Calculated properties

## 1T-TiSe₂, -1% biaxial strain in the (0001) plane
r²SCAN+D3(BJ) results
remark: without LO-TO splitting
top optical phonon: 314 cm⁻¹

## W₂MoSi₆ (C2/m, monoclinic), -0.75% biaxial strain in the (001) plane
revPBE results
remark: doubtful
density of states within about 0.2 eV of the Fermi level: 0.082 states/eV per atom

## ordered Hf₁.₅Zr₁.₅AlN (Amm2, orthorhombic), +3.6% biaxial strain in the (100) plane
PBEsol results
density of states within about 0.2 eV of the Fermi level: 0.540 states/eV per atom
energy relative to the unstrained cell: 35.20 meV/atom
mean in-plane stress, positive in tension: 8.982 GPa

## ordered Ge₀.₅Si₂.₅N₄ (Pm, monoclinic)
RPBE results
hole mass (harmonic mean over directions): 1.126 m_e

## cubic CsPbBr₃ (Pm-3m, cubic), +1.6% uniaxial strain along [111], other dimensions held
PBEsol results
hole mass (harmonic mean over directions): 0.141 m_e
energy relative to the unstrained cell: 0.854 meV/atom
uniaxial stress, positive in tension: 0.401 GPa
lab value: unstrained CsPbBr3 (Pnma): hole mass 0.26 m_e (angle-resolved photoelectron spectroscopy)

## YSc₂InN₄ (I-4m2, tetragonal), -0.75% biaxial strain in the (001) plane
WC results
theoretical smallest direct gap: 0.701 eV

## Ti2IrNiSi2 (P21/m), -1.5% uniaxial strain along [001]
r2SCAN results
energy relative to the unstrained cell: 2.661 meV/atom
uniaxial stress, positive in tension: -3.862 GPa

## ordered Hf₀.₂₅Zr₀.₂₅Ti₀.₅O₂ (Cmm2, orthorhombic), +0.5% uniaxial strain along [100]
PET-MAD-S 1.6 (machine-learned potential) results
energy relative to the unstrained cell: 0.356 meV/atom
uniaxial stress, positive in tension: 1.954 GPa

## SrNbO₂Se (P4/mmm, tetragonal)
LDA results
energy of formation: -2.37 eV per atom

## Cu15Al4 (P4/mmm), +3% biaxial strain in the (001) plane
LDA results
volume: 11.9 Å³ per atom

## MnFeCo₃Ni₃ (P-4m2, tetragonal), -3% biaxial strain in the (001) plane, other dimensions held
r2SCAN results
theoretical band gap: 0.00 eV

## PbSe, sheet
r2SCAN results
ionization potential: 4.62 eV

## HfWO₅ (I4mm, tetragonal)
PBE results
volume: 19.6 Å³ per atom

## TiTaAlC (P6₃mc, hexagonal)
PBEsol results
density: 8.027 g/cm³
mean distance to the nearest neighbour: 2.300 Å

## BaCd₂Sb₂ (P-3m1, trigonal)
PET-OMat-S (machine-learned potential) results
energy of formation: -0.53 eV per atom

## BiAsTa2O4S4, sheet
HSE06 results
remark: doubtful
ionization potential: 6.93 eV

## EuBi₂Nb₂O₉ (Cmc2₁, orthorhombic)
PBE+U results
energy of formation: -2.68 eV per atom

## BaCa₂Ti₃O₉ (Cmmm, orthorhombic), +1.5% biaxial strain in the (100) plane
PET-OMat-S (machine-learned potential) results
energy relative to the unstrained cell: 5.529 meV/atom
mean in-plane stress, positive in tension: 4.714 GPa

## hexagonal BN, -0.5% biaxial strain in the (0001) plane
HSE06@PBE results
theoretical smallest direct gap: 4.896 eV
lab value: BN (hexagonal (h-BN), P63/mmc): smallest direct gap 6.4 eV (film, 300 K, photocurrent spectroscopy)

## NbZn₂ (Fd-3m, cubic)
PBE results
remark: without LO-TO splitting
top optical phonon: 322 cm⁻¹

## Ag₃Au₃Sn₂ (R-3m, rhombohedral)
r2SCAN results
density of states within about 0.2 eV of the Fermi level: 0.238 states/eV per atom

## Pb2AlNbO6 (Pmm2)
HSE06@PBE results
theoretical smallest direct gap: 2.714 eV

## Ga4PAsSb2 (R3m)
LDA results
energy of formation: -0.21 eV per atom

## FeCoB2 (Pmn21), -1.5% biaxial strain in the (010) plane
SevenNet-0 (machine-learned potential) results
energy relative to the unstrained cell: 3.899 meV/atom
mean in-plane stress, positive in tension: -5.438 GPa

## As₅P₃O₁₂ (P1, triclinic)
LDA results
mean electron mass: 1.01 electron masses

## Al2NP (P-6m2)
LDA results
volume: 19.1 Å³ per atom

## Al3NPAs (P3m1), -2.4% uniaxial strain along [0001]
r²SCAN+D4 results
energy relative to the unstrained cell: 6.509 meV/atom
uniaxial stress, positive in tension: -4.898 GPa

## MoRu (P-6m2, hexagonal)
PBEsol results
volume: 14.3 Å³ per atom

## Ge₃HfF₁₀ (Pmmm, orthorhombic)
PBEsol results
remark: doubtful: it includes the strain energy of another functional's geometry
energy of formation: -2.46 eV per atom

## Na₃SbS₃ (R3c, rhombohedral)
PBEsol results
density: 3.032 g/cm³
mean distance to the nearest neighbour: 2.618 Å
lattice constant a: 11.55 Å
lattice constant c: 8.159 Å
mean distance from the Na site to its 3 nearest neighbours: 2.852 Å

## BaPbTi₂O₆ (Pmm2, orthorhombic), +3% shear strain between [001] and [010]
PBEsol results
remark: doubtful
mean electron mass: 0.71 electron masses

## Cr₃P (I-42m, tetragonal)
PET-OMat-S (machine-learned potential) results
lowest optical phonon at the zone centre (negative if imaginary): -60.13 cm⁻¹